crystal  symmetry  method  atomic volume [Å3/atom]  experimental value
SrTa2O6  R32  r2SCAN meta-GGA  14  SrTa2O6 (Pnma): volume = 13.12 Å³/atom (diffraction)
Zr6CI12  R-3  r²SCAN+rVV10  32  -
BaLuScTe4  Pnma  r²SCAN+rVV10  33  -
CsPb2Cl9  P6_3/mmc  r²SCAN+rVV10  35  -
La2Al3Ge4  Cmce  r2SCAN meta-GGA  21  -
MgSb2As2  P4_12_12  r2SCAN meta-GGA  27  -
SrBrCl  Pnma  r²SCAN+rVV10  27  -
Ca3Cu2P2S  R-3m  r²SCAN+rVV10  19  -
Sr2ZnGe2OSe4S2  P-42_1m  r2SCAN meta-GGA  25  -
TiIr  Cmcm  DFT (PBE)  16  TiIr (P4/mmm): volume = 15.21 Å³/atom (diffraction)
Cu2SiSe3  C2  r²SCAN+rVV10  20  -
Cu3Au-type La3In  -  DFT (PBEsol)  31  volume = 32.88 Å³/atom (diffraction)
AuBe5-type ZrNi5  F-43m  r2SCAN meta-GGA  12  -
rock-salt ScP  -  DFT (PBE)  19  volume = 18.74 Å³/atom (diffraction)
CaPd6Sn  P4/mmm  r2SCAN meta-GGA  17  -
ThCu2Si2  I4/mmm  r2SCAN meta-GGA  17  -
CrMoO6  C2  r²SCAN+rVV10  15  -
TbThAl4  P6/mmm  r2SCAN meta-GGA  22  -
pure-silica chabazite (SiO2)  R-3m  r2SCAN meta-GGA  22  SiO2 (P3221): volume = 12.56 Å³/atom (diffraction)
TbRu2P2  I4/mmm  DFT (PBE)  16  -
IrBe  Pm-3m  r2SCAN meta-GGA  11  -
orthorhombic Ca2Si  Pnma  r²SCAN+rVV10  27  -
HfTaN2  R-3m  r2SCAN meta-GGA  11  -
CdGa2Se2S2  Fmm2  HSE06+D3  23  -
EuOs2Si2  I4/mmm  r2SCAN meta-GGA  17  -
MgWO4·2H2O  P21/c  r2SCAN meta-GGA  11  -
YHfRh2  Cmcm  r²SCAN+rVV10  19  -
Na3PO4  P-421c  r2SCAN meta-GGA  12  -
α-TiNI  Pmmn  vdW-DF3-opt2  21  volume = 20.68 Å³/atom (diffraction)
tetragonal SiS2  I-42d  r2SCAN meta-GGA  22  volume = 21.34 Å³/atom (diffraction)
CaLa3AlSi5  Amm2  r2SCAN meta-GGA  23  -
PaAl4  I4/mmm  r2SCAN meta-GGA  19  -